Simulation summary

formula	symmetry	method	remark	static permittivity	measured
Sr4BaS5	I4/mmm	PBEsol	-	12.5	-
wurtzite lithium bromide	-	LDA	-	4.6	LiBr (Fm-3m): static permittivity = 13.25 (tabulated)
LuBiO4	P21/c	PBEsol	doubtful	26.6	-
LiIrS2	P-3m1	r2SCAN+D3(BJ)	-	14.1	-
Hf₂LiO₆Sc	R3	PBEsol	-	21.0	-
KLuTe2	R-3m	PBEsol	-	13.4	-
CsK2Au3Sb2	R-3m	PBEsol	doubtful	16.3	-
MgIn2Se2Te2	C2	PBEsol	doubtful	11.4	-
lithium orthothiostannate (Li₄SnS₄)	I4̄2m	PBEsol	-	9.1	-
GaAl4Sb5	I-4m2	PBEsol	doubtful	14.6	-
CaGeSeO6	P312	PBEsol	-	10.4	-
KNbS₂	P6̄m2	PBEsol	-	11.9	-